DFT results

## BaSnZr2O6 [P4/mmm]
MACE-MPA-0 (machine-learned potential) results
V/N: 15.1 A^3/atom

## monoclinic copper thiochromite [P2/m]
PBE results
net magnetization: 0.72 μB/atom
experimental value: CuCr2S4 (normal spinel, Fd-3m): saturation moment per atom = 0.654 μB

## orthorhombic titanium monosilicide [Cmmm], under biaxial strain of +2% in the (100) plane
vdW-DF2 results
remark: doubtful
E(ε) − E(0): 6.330 meV atom⁻¹

## sillimanite (Al₂SiO₅) [Pnma], under biaxial strain of -3% in the (100) plane
rigid-ion Morse (force field) results
V/N: 9.8 A^3/atom
experimental value: unstrained Al2SiO5 (Pnma): volume = 10.35 Å³/atom (diffraction)

## LiBiO3 [R-3c]
PBEsol results
bulk modulus B: 116 GPa

## rhombohedral TiCs₄GeCl₁₂ [R-3m], at 2 gigapascals
PBE results
remark: doubtful
electron band mass: 1.69 m_0

## vanadium(III) oxybromide, sheet, in-plane εxx = εyy = +0.75%
HSE06 results
highest spin magnetic moment among all atomic sites: 1.886 Bohr magnetons

## rhombohedral Al₃Ga₄P₇ [R3m], under biaxial strain of +2% in the (0001) plane
GFN1-xTB (tight binding) results
V/N: 22.7 A^3/atom

## rhombohedral Li₂AsTaO₆ [R3]
PBE results
calculated E_gap: 2.90 eV

## trigonal Bi₂Se [P-3m1], under biaxial strain of +3% in the (10-10) plane
PBE results
V/N: 32.9 A^3/atom

## cubic barium titanate [Pm-3m], under uniaxial strain of +2% in the [001] direction
LDA results
electron band mass: 0.58 m_0
experimental value: BaTiO3 (P4mm): electron mass = 6.5 m_e (n-type)

## SnSb₂S₂Te₂, sheet
PBEsol results
remark: doubtful
IP: 4.57 eV

## CrMoCN [P3m1], +2% biaxial strain in the (0001) plane, other dimensions held
PBEsol results
⟨dNN⟩: 1.891 angstrom
shortest Cr–neighbor distance in the first coordination shell: 1.834 angstrom
maximum first-shell Cr–neighbour separation r_max: 1.911 angstrom

## tetragonal BSnN₂Cl [I-4m2]
PBEsol results
calculated E_gap: 0.92 eV

## monoclinic Al₃GaIn₂N₆ [Cm]
PBEsol results
shortest N–neighbor distance in the first coordination shell: 1.872 angstrom
maximum first-shell N–neighbour separation r_max: 2.165 angstrom

## tetragonal VZrN₂ [P4/mmm]
PBE results
remark: not the ground state
electronic DOS in a window of about ±0.2 eV centered on the Fermi energy: 0.732 states/eV per atom
mean magnitude of the group velocity on the Fermi surface: 3.696 10⁵ m/s
electron spin polarization in an energy window around EF: 46.92 %
highest spin magnetic moment among all atomic sites: 1.237 Bohr magnetons